First-principles data

B2 TiNi (Pm-3m, No. 221) was studied in LDA, where its density of states within about 0.2 eV of the Fermi level equals 1.332 states/eV per atom and its mean Fermi velocity equals 3.568 10⁵ m/s. Within PBE, KNbSe2 (P63/mmc, No. 194) (under biaxial strain of -3% in the (0001) plane, other dimensions fixed) is found to have an energy relative to the unstrained cell of 20.75 meV/atom and a mean in-plane stress, positive in tension of -4.901 GPa. In4GaPAs4 (I4mm) was studied in PBE, where its volume equals 22.5 Å³/atom. Within PBEsol, FePt (R-3m, No. 166) is found to have a density of states within about 0.2 eV of the Fermi level of 0.776 states/eV per atom, a mean Fermi velocity of 4.356 10⁵ m/s, a spin polarisation near the Fermi level of -49.45 %, a largest spin moment on one atom of 2.829 μB and an energy relative to the CsCl type structure of -82.85 meV/atom. Experimentally, FePt (chemically ordered) has an ordered moment of 2.8 μB (for Fe, neutron diffraction). ordered Mg0.25Cd0.5Zn0.25O (P3m1, No. 156) (under biaxial strain of +2.4% in the (10-10) plane, other dimensions fixed) was studied in HSE06, where its theoretical band gap equals 1.50 eV. Ba2ZrSnO6 (P4/mmm, No. 123) (-0.5% strain applied along the [100] axis) was studied in PBEsol, where its theoretical band gap equals 2.37 eV. Measurements on unstrained BaZr0.5Sn0.5O3 (alloy, Pm-3m) find a band gap of 4.2 eV (UV-vis diffuse reflectance at room temperature). Na4AuCuP2 (C2/m, No. 12) was studied in PBE+D3(BJ) (remark: doubtful), where its mean electron effective mass equals 0.20 m_e. Within r2SCAN, ordered Sn0.25Ge0.5Si0.25O2 (Cmm2, No. 35) is found to have an energy relative to the Cmmm order of 7.984 meV/atom. ordered In2S2.5Se0.5 (C2, No. 5) was studied in r2SCAN, where its volume equals 22.9 Å³/atom. Within HSE06, MgPbZn2Te4 (P-4m2, No. 115) (constrained to the MgCdZn2Te4 lattice) is found to have a theoretical band gap of 1.43 eV. Within PBE, ScFeO3 (R-3, No. 148) (constrained to the GaFeO3 lattice) is found to have a net magnetic moment of 0.00 μB/atom. ScBN2 (P3m1, No. 156) (constrained to the AlBN2 lattice) was studied in PBE, where its static dielectric constant equals 15.9. ordered W0.5Mo0.5 (Cmme, No. 67) (-1.5% isotropic strain within the (001) plane) was studied in SevenNet-0 (machine-learned potential), where its energy relative to the unstrained cell equals 5.264 meV/atom and its mean in-plane stress, positive in tension equals -3.921 GPa. Within PBE, YAl4BN6 (P3m1, No. 156) (remark: doubtful) is found to have a mean electron effective mass of 1.76 m_e. Within PBEsol, Mg2ZnS3 (P-3m1) is found to have a formation energy of -1.16 eV/atom. Within SCAN, Pb3HgVP4 (P-43m, No. 215) (external pressure of 4 GPa) (remark: doubtful) is found to have a density of states within about 0.2 eV of the Fermi level of 0.442 states/eV per atom.